Computed values

r²SCAN+rVV10 run on rhombohedral ScSbS3 (R-3) finished: volume per atom = 23.3 A^3/atom
DFT (r2SCAN) run on trigonal Mg3Hf5B8 (P-3m1) finished: volume per atom = 13.0 A^3/atom
DFT (r2SCAN) run on orthorhombic SrCaWO5 (P2_12_12_1) finished: volume per atom = 14.3 A^3/atom
DFT (r2SCAN) run on Hf2TaC (C2221) finished: volume per atom = 17.1 A^3/atom
r²SCAN+rVV10 run on Co2B2O3Se3 (P1) finished: volume per atom = 14.8 A^3/atom
DFT (r2SCAN) run on MgGa2GeO6 (C2/c) finished: volume per atom = 10.6 A^3/atom
r²SCAN+rVV10 run on orthorhombic Ag2InSbO6 (Pnma) finished: volume per atom = 13.0 A^3/atom
DFT (r2SCAN) run on Al2RhO5 (Cmcm) finished: volume per atom = 10.4 A^3/atom
DFT (r2SCAN) run on alpha-calcium fluoride finished: volume per atom = 13.4 A^3/atom; vs measured: volume = 13.59 Å³/atom (diffraction)
DFT (r2SCAN) run on tetragonal MnCoSi4 (P4/mmm) finished: volume per atom = 12.4 A^3/atom
HSE06+D3 run on orthorhombic YSbSe4 (Pmn2_1) finished: volume per atom = 25.5 A^3/atom
r²SCAN+rVV10 run on monoclinic NbSe (niobium monoselenide) (C2/m) finished: volume per atom = 19.4 A^3/atom
DFT (r2SCAN) run on MgCdZnO3 (Pna21) finished: volume per atom = 13.1 A^3/atom
DFT (r2SCAN) run on tetragonal SmMn2Ge2 (I4/mmm) finished: volume per atom = 18.6 A^3/atom
DFT (r2SCAN) run on NbAuSn2 (P1) finished: volume per atom = 22.2 A^3/atom
DFT (r2SCAN) run on PtSiO4 (I41/a) finished: volume per atom = 9.3 A^3/atom